* zinc-blende gallium nitride, +1% [111] uniaxial strain: PBE0@PBE calculated bandgap 3.58 eV; vs expt.: unstrained GaN (F-43m): band gap = 3.28 eV
* C₄Ge₂Sn₃Zr₃ (space group P3m1, no. 156): LDA calculated bandgap 0.00 eV